Task: estimate the GGA-PBE result for tetragonal ZrS (P4/nmm) ((100) in-plane biaxial strain of -1%).
Answer: volume 17.8 Å^3/atom
As measured, unstrained ZrS (P4/nmm) has a volume of 19.88 Å³/atom (diffraction).

Q: What does LAK give for hexagonal AgSn (P6_3/mmc)?
A: The near-Fermi-level density of states (DOS, window half-width ≈ 0.2 eV) is 0.400 states/eV per atom.

Task: estimate the PBE+D3(BJ) result for rhombohedral ordered AlSe0.5S0.5 (R3m).
Answer: ρ_calc 2.993 g/cm³, average nearest-neighbor distance 2.382 Å, a-axis lattice constant 3.636 Å, c 23.98 Å and Al-site bond length averaged over the 4 nearest neighbours 2.428 Å

Q: What does WC give for trigonal HfMoSi (P3m1)?
A: The near-Fermi-level density of states (DOS, window half-width ≈ 0.2 eV) is 0.525 states/eV per atom and the Fermi-surface average of v_F is 4.146 10⁵ m/s.

Task: estimate the PET-OMat-S (machine-learned potential) result for tetragonal BaZnVO4 (I4mm) (pressurized to 5 GPa).
Answer: volume 14.2 Å^3/atom

Task: estimate the DFT-LDA result for orthorhombic Fe2CoPt (Immm).
Answer: near-Fermi-level density of states (DOS, window half-width ≈ 0.2 eV) 1.098 states/eV per atom, Fermi-surface average of v_F 2.667 10⁵ m/s, DOS spin polarization near E_F -66.98 % and maximum local spin moment 2.712 μB

Q: What does GGA-PBEsol give for InGaAsBi (Pmm2)?
A: The arithmetic mean of the Voigt and Reuss shear moduli is 20.20 GPa and the Young's modulus E in the Hill approximation is 53.09 GPa.

Task: estimate the PET-OMat-S (machine-learned potential) result for monoclinic TaVMoO8 (Cm) (+2% strain along [001], no Poisson relaxation).
Answer: strain energy per atom 1.801 meV per atom and uniaxial stress (tension positive) 1.911 GPa

Task: estimate the GGA-PBE result for Al6C3P2 (R-3m).
Answer: near-Fermi-level density of states (DOS, window half-width ≈ 0.4 eV) 0.100 states/eV per atom

Task: estimate the GGA-PBE result for Co3Zn2C (P4332).
Answer: net magnetization 0.25 μB per atom

Q: What does r2SCAN+rVV10 give for CdPbO2 (P4mm) (remark: without LO-TO splitting)?
A: The highest phonon wavenumber at q = 0 (without LO–TO splitting) is 492 1/cm.

Task: estimate the SCAN result for hexagonal ordered InSe0.5S0.5 (P6_3mc) (remark: doubtful: it includes the strain energy of another functional's geometry).
Answer: ΔE_f -0.65 eV per atom

Task: estimate the PBE0@PBE result for tetragonal SrAl2ZrO6 (I-42m) (pressurized to 5 GPa).
Answer: calculated E_g^dir 5.435 eV

Task: estimate the MACE-MPA-0 (machine-learned potential) result for tetragonal SrPbZrSnO6 (I-4) (remark: without LO-TO splitting).
Answer: highest phonon wavenumber at q = 0 (without LO–TO splitting) 708 1/cm

Q: What does GGA-PBE give for monoclinic Nb2VN3 (Cm) (+3% strain along [001], no Poisson relaxation) (remark: doubtful)?
A: The near-Fermi-level density of states (DOS, window half-width ≈ 0.2 eV) is 0.155 states/eV per atom.

Task: estimate the PBE+D3(BJ) result for hexagonal ZrSnSe2Te2 (P-6m2) (pressurized to 3 GPa).
Answer: near-Fermi-level density of states (DOS, window half-width ≈ 0.2 eV) 0.431 states/eV per atom

Task: estimate the revPBE result for monoclinic Ta4Co7Ni (C2/m) (remark: doubtful).
Answer: volume 13.0 Å^3/atom

Q: What does vdW-DF give for cubic perovskite SrTiO3 (uniaxially strained by +1% along [001])?
A: The volume is 12.6 Å^3/atom.
As measured, unstrained SrTiO3 (Pm-3m) has a volume of 11.85 Å³/atom (diffraction).

Q: What does HSE06 hybrid DFT give for TiZrS4 (P-3m1) (on the lattice of HfZrS4)?
A: The calculated E_g^dir is 1.173 eV.

Task: estimate the r2SCAN meta-GGA result for In2PSb (R3m) (at 8 GPa) (remark: without LO-TO splitting).
Answer: highest phonon wavenumber at q = 0 (without LO–TO splitting) 340 1/cm

Task: estimate the PBE+D3 result for a sheet of ordered In0.5Ga0.5Te.
Answer: E_vac − E_VBM 5.36 eV

Q: What does PET-OMat-S (machine-learned potential) give for orthorhombic In2GaSb3 (Imm2) (remark: without LO-TO splitting)?
A: The highest phonon wavenumber at q = 0 (without LO–TO splitting) is 191 1/cm.

Task: estimate the PBE0@PBE result for cubic NaO3Cl (P2_13).
Answer: calculated E_g^dir 8.287 eV

Task: estimate the GGA-PBEsol result for orthorhombic SnGe2SiO8 (Cmm2) (remark: doubtful: it includes the strain energy of another functional's geometry).
Answer: ΔE_f -1.92 eV per atom

Q: What does r2SCAN meta-GGA give for orthorhombic Nb2Ru4CuAl3 (Amm2) ((010) in-plane biaxial strain of +0.8%)?
A: The longest Ru bond length in the first coordination shell is 3.134 Å and the strain along the (010) plane normal is -0.717 %.

Q: What does GGA-PBE give for hexagonal TiMoN2 (P-6m2) (uniaxially strained by +2.4% along [1-100])?
A: The near-Fermi-level density of states (DOS, window half-width ≈ 0.2 eV) is 0.626 states/eV per atom, the Fermi-surface average of v_F is 2.622 10⁵ m/s, the strain energy per atom is 6.975 meV per atom and the uniaxial stress (tension positive) is 9.780 GPa.

Q: What does PET-MAD-S 1.6 (machine-learned potential) give for SnGe3Se8 (P-4)?
A: The min. optical phonon freq. at Γ (imag. as negative) is 41.91 1/cm.

Q: What does GGA-PBE give for hexagonal Ti3SeS2 (P-6m2) (uniaxially strained by -1% along [0001])?
A: The a-axis lattice constant is 3.327 Å, the c is 9.750 Å, the ρ_calc is 5.094 g/cm³, the average nearest-neighbor distance is 2.497 Å, the minimum first-shell distance around S is 2.478 Å and the longest S bond length in the first coordination shell is 2.490 Å.

Q: What does PW91 give for In2HfNbSi2 (P-3m1)?
A: The near-Fermi-level density of states (DOS, window half-width ≈ 0.2 eV) is 0.397 states/eV per atom.

Q: What does GGA-PBEsol give for tetragonal LuScAl2O6 (I-42m)?
A: The m_e* is 1.18 m_e.

Q: What does DFT-LDA give for Mo2SSeTe2 (P3m1) (+2% biaxial strain in the (0001) plane, other dimensions held)?
A: The strain energy per atom is 10.71 meV per atom and the mean in-plane normal stress in the tension-positive convention is 4.076 GPa.

Q: What does rev-vdW-DF2 give for trigonal ordered Sn0.5Ge2.5C (P3m1)?
A: The ΔE_f is 0.52 eV per atom.